Formula & Space group & Case & lab value & Method & Result \\
\hline
PbSnO3 (lead metastannate) & R-3 & under 3 GPa & PbSnO3 (Fd-3m) at ambient pressure: volume 15.39 Å³/atom (diffraction) & MS0 & volume per atom 15.6 Å³ per atom \\
CaS (calcium sulphide) & P6_3/mmc & +1% [11-20] uniaxial strain & unstrained CaS (Fm-3m): volume 23.03 Å³/atom (diffraction) & BEEF-vdW & volume per atom 24.2 Å³ per atom \\
BaCaSe4Sr2 & Cmmm & +1.5% biaxial strain in (010), no Poisson relaxation & - & DFT (r2SCAN) & nearest-neighbor distance averaged over all atoms 3.100 Å; shortest bond length from Sr to its first coordination sphere 3.146 Å; d_max from Sr to its first coordination shell 3.191 Å \\
Sb4AlP4As & I-4m2 & - & - & PET-OMAD-S (machine-learned potential) & softest optical mode frequency at q = 0 (negative if unstable) -58.83 cm^-1 \\